Computed values

| Crystal | Space group | Functional | Remark | Result | measured |
|---|---|---|---|---|---|
| NiSe2 | P-3m1, trigonal | TASK | - | density of states within about 0.2 eV of the Fermi level 0.419 states/eV per atom; mean Fermi velocity 5.084 10⁵ m/s | - |
| SrHfO3 | Cmcm, orthorhombic | r2SCAN+D3(BJ)-ATM | - | theoretical smallest direct gap 3.764 eV | SrHfO3 (Pnma): band gap = 6.1 eV (film, spectroscopic ellipsometry) |
| C15 ZrCr2 | Fd-3m, cubic | r2SCAN | - | volume 15.0 Å³ per atom | volume = 15.65 Å³/atom (diffraction) |
| AuAgO2 | Pmna | HSE06 | - | energy of formation -0.04 eV per atom | - |
| La2NiInC | P4/mmm, tetragonal | PBEsol | - | resistivity times mean free path, ρλ (in the basal plane) 21.45 10⁻¹⁶ Ω m²; resistivity times mean free path, ρλ (along c) 10.01 10⁻¹⁶ Ω m²; Poisson's ratio (Hill average) 0.330; longitudinal speed of sound in a polycrystal 4.258 km/s; transverse speed of sound in a polycrystal 2.146 km/s; elastic Debye temperature 256.9 K | - |
| ordered In0.75Al0.25Sb0.25As0.75 | Pmm2, orthorhombic | HSE06 | - | energy of formation -0.36 eV per atom | - |
| ZnPt2In | Pmm2 | r2SCAN | - | volume 16.0 Å³ per atom | - |
| MgCd3 | I4/mmm | SG4 | doubtful | mean Fermi velocity 11.66 10⁵ m/s | - |